Simulation summary

lutetium yttrium oxide (LuYO3) in P3m1 | WC | hole mass (harmonic mean over directions) 0.814 m_e
magnesium tin arsenide (MgSnAs2) in I-42d, keeping the MgGeAs2 lattice | HSE06@PBE | theoretical smallest direct gap 1.630 eV
NiAs-type CuSn | DFT (PBE) (remark: without LO-TO splitting) | top optical phonon 215 cm⁻¹
Ti4WC5 in R-3m, -1% uniaxial strain along [0001] | GFN1-xTB (tight binding) | energy relative to the unstrained cell 0.954 meV/atom | uniaxial stress, positive in tension -3.376 GPa
TaNbP2 in Pmm2, +3.6% shear strain between [001] and [010] | SevenNet-0 (machine-learned potential) | energy relative to the unstrained cell 6.383 meV/atom | shear stress 3.533 GPa
Ni2AgSn intermetallic in Fm-3m | WC | density of states within about 0.2 eV of the Fermi level 0.552 states/eV per atom | mean Fermi velocity 6.303 10⁵ m/s
Sn3PO4F3 in R3, -0.5% biaxial strain in the (0001) plane | HSE06@PBE | theoretical smallest direct gap 4.998 eV [experiment: unstrained Sn3PO4F3 (R3): band gap = 4.31 eV (powder, 295 K, diffuse reflectance)]
magnesium niobium oxide (MgNb2O6) in P42/mnm | MACE-MPA-0 (machine-learned potential) | energy relative to the P-421m order 1.481 meV/atom
SnCdSSe, nanosheet, keeping the SnGeSSe lattice | DFT-LDA (remark: doubtful) | mean distance to the nearest neighbour 2.562 Å | mean distance from the Cd site to its 3 nearest neighbours 2.538 Å
yttrium gallium nitride (YGaN2) in P4/mmm, under 3 GPa | PET-OMAD-S (machine-learned potential) | volume 12.2 Å³ per atom
strontium iron indium fluoride (SrFeInF7) in C2/c | PBE+U | net moment 0.40 μB per atom
Al4C2Ge in R3m, under 6 GPa | DFT (PBE) | density of states within about 0.2 eV of the Fermi level 0.272 states/eV per atom